Simulation summary

Crystal; Symmetry; System; Theory; Remark; Result; measured
AuK₄RbP₂; R3̄m; -; r2SCAN; -; total (electronic + ionic) dielectric constant 12.9; -
iron monoaluminide (FeAl); Cmcm; -; LDA; -; enthalpy of formation -0.20 eV atom⁻¹; FeAl (B2, Pm-3m): formation enthalpy = -50 kJ/mol
Rb4GaBr5; I4; -; HSE06; without LO-TO splitting; maximum zone-center phonon frequency (no LO-TO splitting) 115 cm-1; -
orthorhombic BeSiN2; Pna21; at 2.5 GPa; PBEsol; -; "lowest optical phonon frequency at Γ (imaginary shown as negative) 287.4 cm-1; average high-frequency dielectric constant 4.594; directionally averaged long-wavelength refractive index 2.143"; -
LiCa₂SrBa; P4/mmm; -; r2SCAN; -; V/N 48.3 Å3/atom; -
AuYNa₂I₅Br; P1; -; r2SCAN+D3(BJ)-ATM; doubtful; electron effective mass m* 1.12 m_e; -
gallium niobate (GaNbO₄); F4̄3m; uniaxial [110] strain of +0.75%; N12; -; "energy relative to the unstrained structure 0.180 meV per atom; longitudinal stress in uniaxial tension (+) or compression (−) 0.366 GPa"; -
ordered ZnSe₀.₇₅Te₀.₂₅; Pmm2; -; PET-OMat-S (machine-learned potential); doubtful: it includes the strain energy of another functional's geometry; enthalpy of formation -0.49 eV atom⁻¹; -
TiCdNa₂O₄; I4̄; -; r2SCAN+D3(BJ); -; total (electronic + ionic) dielectric constant 6.6; -
ZnMg₂O₃; Cc; (001) plane strained biaxially by +1.2%; DD-r2SCANH; -; computed energy gap 5.66 eV; -
Sn3P4; P-43m; -; PBEsol; -; enthalpy of formation 0.06 eV atom⁻¹; -
AlGaBP₃; Imm2; -; r2SCAN; -; V/N 17.3 Å3/atom; -
Sc₂AsSe; R3̄m; at the lattice parameters of Sc₂AsS; LAK; -; computed energy gap 0.00 eV; -
gallium arsenide (GaAs); P4₂/mnm; (001) biaxial strain, ε∥ = +3.6%, ε⊥ = 0; HSE06; -; lowest optical phonon frequency at Γ (imaginary shown as negative) 42.58 cm-1; -
Lu3YO; Pm-3m; at 0.5 GPa; PBEsol; -; V/N 21.5 Å3/atom; -
Y2HfP3; P-3m1; -; BEEF-vdW; -; enthalpy of formation -1.52 eV atom⁻¹; -
Al₂ScN₃; I4̄m2; external pressure of 10 GPa; PBEsol; -; "lowest optical phonon frequency at Γ (imaginary shown as negative) 200.7 cm-1; orientation-averaged phonon thermal conductivity at room temperature 90.72 W/(m·K); lattice contribution to the thermal conductivity normal to the c axis at room temperature 115.4 W/(m·K); directionally averaged lattice thermal conductivity at room temperature without isotope scattering 90.79 W/(m·K)"; -
ZnCd₅Se₂S₂Te₂; Cm; -; WC; doubtful: it includes the strain energy of another functional's geometry; formation energy referenced to the Cm phases of Cd₅ZnSe₄Te₂ and Cd₅ZnS₄Te₂ -0.285 meV per atom; -
POBr; P4/nmm; -; HSE06+D3(BJ); -; "computed minimum direct band gap 2.122 eV; harmonic mean of the directional hole effective masses 0.485 m_e"; -
MgCaSrS₃; C2/c; at the lattice parameters of SrCaMgSe₃; HSE06; -; lowest optical phonon frequency at Γ (imaginary shown as negative) -149.2 cm-1; -
rhombohedral S; R-3; -; rVV10; without LO-TO splitting; maximum zone-center phonon frequency (no LO-TO splitting) 430 cm-1; highest zone-centre phonon = 471 cm⁻¹ (183 K, Raman)
Pd₂Ge; I4/mmm; -; r2SCAN; -; "ρ 9.610 g/cm3; mean NN distance 2.525 Å; lattice parameter a 3.996 Å; c-axis length 6.177 Å; smallest separation between any palladium atom and another atom 2.525 Å"; Pd2Ge (Fe2P type, P-62m): density = 10.69 g/cm³ (X-ray density)
LiNaSe; F4̄3m; -; HSE06; -; enthalpy of formation -1.22 eV atom⁻¹; -
Ir₃Ru₃MoTi; P4mm; at the lattice parameters of TiMoRu₃Ni₃; HSE06; -; electronic density of states near the Fermi level (within about 0.2 eV) 0.549 states/eV per atom; -
HfSi2O6; Cm; -; r2SCAN; -; V/N 9.7 Å3/atom; -
Cu₅Ag; Pmmm; -; HSE06; -; electronic density of states near the Fermi level (within about 0.2 eV) 0.226 states/eV per atom; -
silica (SiO₂); C222₁; uniaxial [001] strain of +1.5%; PBEsol; without LO-TO splitting; maximum zone-center phonon frequency (no LO-TO splitting) 1231 cm-1; unstrained SiO2 (P42/mnm): highest zone-centre phonon = 966.2 cm⁻¹ (Raman)
Ag₂SrSiS₄; I222; -; PBEsol; -; "harmonic mean of the directional hole effective masses 0.373 m_e; shear modulus (VRH average) 19.36 GPa; E_VRH 51.93 GPa; VRH Poisson's ratio 0.341; speed of sound (longitudinal, polycrystalline) 4.220 km s⁻¹"; -
HgPb₆S₆Se; R3m; -; PBEsol; -; computed minimum direct band gap 0.948 eV; -
AlGa₂BAs₄; R3m; -; GFN1-xTB (tight binding); -; "C44 28.35 GPa; VRH Poisson's ratio 0.315; empirical Vickers hardness estimate 4.819 GPa; speed of sound (longitudinal, polycrystalline) 4.960 km s⁻¹; aggregate shear-wave velocity VS 2.580 km s⁻¹; elastic-constant Debye temperature TD 313.3 K"; -
Mg2Pd2Al; Immm; +1.5% uniaxial strain along [001], other dimensions held; r2SCAN; -; lowest optical phonon frequency at Γ (imaginary shown as negative) 84.80 cm-1; -
calcium orthostannate (Ca₂SnO₄); Pbam; (001) plane strained biaxially by +3%; HSE06; -; "longest Ca–neighbour distance in the first coordination sphere 2.859 Å; out-of-plane strain normal to (001) -1.419 %"; -